When monoclinic Li₃AlHfO₅ (Cm) is calculated with DFT-r2SCAN, the K_0 is 136 GPa.

When tetragonal HgGa₂S₄ (I4̄2m) is calculated with DFT-r2SCAN, the K_0 is 45 GPa. As measured, HgGa2S4 (defect chalcopyrite, I-4) has a bulk modulus of 48.1 GPa (powder, high-pressure experiment).

When CeThO4 (Pmmn) is calculated with DFT-r2SCAN, the K_0 is 194 GPa.

We ran DFT-r2SCAN on rhombohedral SrZrO₃ (R3̄) and found that its K_0 is 125 GPa. In the lab, SrZrO3 (Pnma) shows a bulk modulus of 157 GPa (powder, quoted from McKnight et al. and Knight and Bull).

When half-Heusler TiPtSn is calculated with r2SCAN+rVV10, the K_0 is 156 GPa.

When hexagonal CuTaW₃Se₂S₆ (P6₃mc) is calculated with r2SCAN+rVV10, the K_0 is 77 GPa.

When Ho3ScS6 (Ia-3) is calculated with DFT-r2SCAN, the K_0 is 72 GPa.

We ran DFT-r2SCAN on orthorhombic Co₄IrPt₄ (Cmcm) and found that its K_0 is 235 GPa.

We ran DFT-PBEsol on B2 RbBr and found that its K_0 is 17 GPa. In the lab, it shows a bulk modulus of 16.3 GPa (extrapolated to zero pressure, where this structure is unstable, at 300 K, by x-ray diffraction under compression, on a polycrystal).

We ran DFT-r2SCAN on cubic Ti₂CN (Fd3̄m) and found that its K_0 is 282 GPa.

We ran DFT-r2SCAN on Pd3AuZn3In (R3m) and found that its K_0 is 146 GPa.

We ran DFT-r2SCAN on triclinic CsMg₄B₃N₆ (P1̄) and found that its K_0 is 55 GPa.

We ran r2SCAN+rVV10 on In12GeSi12Se35 (Cm) and found that its K_0 is 32 GPa.

We ran DFT (LDA) on zinc-blende HgTe and found that its K_0 is 47 GPa. Experiment gives it a bulk modulus of 44 GPa (cubic ZnS type, mean cation polyhedral modulus, equals crystal's by symmetry).

We ran r2SCAN+rVV10 on cubic ZnIn₃P₄ (P4̄3m) and found that its K_0 is 71 GPa.

When NaHfIr4AlSi2 (P4/mmm) is calculated with DFT-r2SCAN, the K_0 is 172 GPa.

We ran DFT-r2SCAN on monoclinic Sn₃GeO₈ (P2/m) and found that its K_0 is 217 GPa.

We ran r2SCAN+rVV10 on tetragonal Ta₂₈HgTe₄Se₄ (I4/mmm) and found that its K_0 is 88 GPa.

When monoclinic In₂Si₂O₇ (C2/m) is calculated with DFT-r2SCAN, the K_0 is 171 GPa.

We ran DFT-r2SCAN on monoclinic CaAl₂O₄ (P2₁/m) and found that its K_0 is 169 GPa.

When monoclinic LiCe₂Os₃ (C2/m) is calculated with DFT-r2SCAN, the K_0 is 127 GPa.

When triclinic Li₃MgBeAl₇Sb₄Te₈ (P1) is calculated with r2SCAN+rVV10, the K_0 is 41 GPa.

When triclinic Sr₂₄RuSi₈O₇ (P1̄) is calculated with r2SCAN+rVV10, the K_0 is 46 GPa.

When Ca3GaO (Pm-3m) is calculated with DFT-PBEsol, the K_0 is 56 GPa.